Computed values

hexagonal NbPtGe (#186) (on the lattice of ZrPtGe) was studied in r2SCAN+rVV10, where its density of states N(E) averaged over approximately EF ± 0.2 eV equals 1.056 states/eV per atom.
trigonal Cd₃STe₂ (#164) was studied in DFT (r2SCAN), where its density of states N(E) averaged over approximately EF ± 0.2 eV equals 0.233 states/eV per atom.
orthorhombic Ba₂ZnO₃ (#71) was studied in hybrid DFT (HSE06), where its average volume per atom equals 17.5 Å³/atom. Experiment gives Ba2ZnO3 (C2/c) a volume of 17.36 Å³/atom (diffraction).
Within BEEF-vdW, delta′-NbN (P63/mmc) (+1.6% uniaxial strain along [0001]) is found to have a density of states N(E) averaged over approximately EF ± 0.2 eV of 0.208 states/eV per atom, an average Fermi velocity of 3.961 10⁵ m/s, a direction-averaged Drude plasma frequency of 2.881 eV, an in-plane Drude plasma frequency of 2.701 eV, a c-axis unscreened plasma energy of 3.209 eV and a direction-averaged ρλ of 25.98 10⁻¹⁶ Ω m². As measured, NbN (Fm-3m) has a plasma energy of 9.15 eV (film, Drude-Lorentz fit to a published dielectric function), a plasma energy of 10.6 eV (film, ellipsometry) and a plasma energy of 7.17 eV (film, 295 K, Drude-Lorentz fit to published optical spectra).
cubic Cs₂SrCdBr₆ (#225) was studied in PET-MAD-S 1.6 (machine-learned potential), where its isotropic shear modulus μ (Hill approximation) equals 9.82 GPa, its VRH Young's modulus equals 25.65 GPa, its c11 equals 42.36 GPa, its c12 equals 12.01 GPa, its c44 equals 7.28 GPa and its Hill-averaged Poisson ratio equals 0.307.
Within DFT (r2SCAN), tetragonal Zn₂GeSiN₄ (#82) (-3% biaxial strain in the (001) plane) is found to have an a-axis length of 4.365 angstrom, a unit-cell edge length c of 8.800 angstrom, a calculated density of 5.694 g/cc, a mean nearest-neighbour (NN) spacing of 1.821 angstrom, a shortest Zn–neighbor distance in the first coordination shell of 2.007 angstrom and a longest Zn bond length in the first coordination shell of 2.010 angstrom.
Within hybrid DFT (HSE06), hexagonal Ba₃B₂Ti₃O₁₂ (#189) (+1.6% biaxial strain in the (0001) plane) is found to have a theoretical minimum direct energy gap of 4.140 eV.
Ca3ZnO4 (Pm) was studied in DFT-PBEsol, where its isotropic shear modulus μ (Hill approximation) equals 30.84 GPa, its VRH Young's modulus equals 83.36 GPa, its Hill-averaged Poisson ratio equals 0.351, its vL (polycrystal) equals 6.230 km/s and its polycrystalline shear wave velocity equals 2.983 km/s.
Within DFT (r2SCAN), Ru3InSi2 (P4/mmm) is found to have a theoretical VBM–CBM gap of 0.00 eV.
Within DFT (r2SCAN), trigonal La₃As₂Bi (#164) is found to have a density of states N(E) averaged over approximately EF ± 0.2 eV of 0.105 states/eV per atom.
LaTi2CoIr (Cmcm) was studied in DFT (r2SCAN), where its minimum optical phonon frequency ω_min at the Γ point (imaginary modes negative) equals 79.07 cm⁻¹.
monoclinic Mg₃HgS₂SeTe (#8) was studied in DFT-PBEsol (remark: doubtful), where its average high-frequency dielectric constant equals 6.015 and its static refractive index n(0) averaged over directions equals 2.453.
YAg4Zn2 (I4/mmm) was studied in r2SCAN+rVV10, where its average volume per atom equals 17.8 Å³/atom.
tetragonal Zn₂YSi₂ (#123) was studied in AM05, where its density of states N(E) averaged over approximately EF ± 0.4 eV equals 0.334 states/eV per atom.
Within DFT-PBEsol, trigonal LaYCu₂S₄ (#164) (remark: without LO-TO splitting) is found to have a highest phonon wavenumber at q = 0 (without LO–TO splitting) of 442 cm⁻¹.
tetragonal Nb₂MoCo (#123) (+2.4% uniaxial strain along [001]) was studied in hybrid DFT (HSE06), where its total magnetic moment per atom equals 0.36 μ_B/atom.
Ta3NbV6Al2 (R3m) was studied in DFT-PBEsol, where its formation energy per atom equals -0.14 eV/atom.
Within DFT-PBEsol, orthorhombic Mg₂In₂I₃BrCl₂ (#69) is found to have an incompressibility of 28 GPa.
Within HISS, cubic Rb₂LiMoF₆ (#225) (on the lattice of K2LiMoF6) is found to have a minimum optical phonon frequency ω_min at the Γ point (imaginary modes negative) of 105.7 cm⁻¹.
LaSnC (P4/nmm) was studied in MACE-MPA-0 (machine-learned potential) (remark: without LO-TO splitting), where its highest phonon wavenumber at q = 0 (without LO–TO splitting) equals 446 cm⁻¹.
Within hybrid DFT (HSE06), monoclinic Sr₄HfPbO₈ (#10) is found to have an average volume per atom of 15.2 Å³/atom.
tetragonal Zr₂Cd (#139) was studied in DFT (LDA), where its density of states N(E) averaged over approximately EF ± 0.2 eV equals 0.762 states/eV per atom and its average Fermi velocity equals 3.706 10⁵ m/s.
Within rVV10, rhombohedral BaSeSO₆ (#146) is found to have an incompressibility of 7 GPa.
Within PET-OMat-S (machine-learned potential), tetragonal AuNi₂Sn (#123) is found to have a formation energy per atom of -0.11 eV/atom.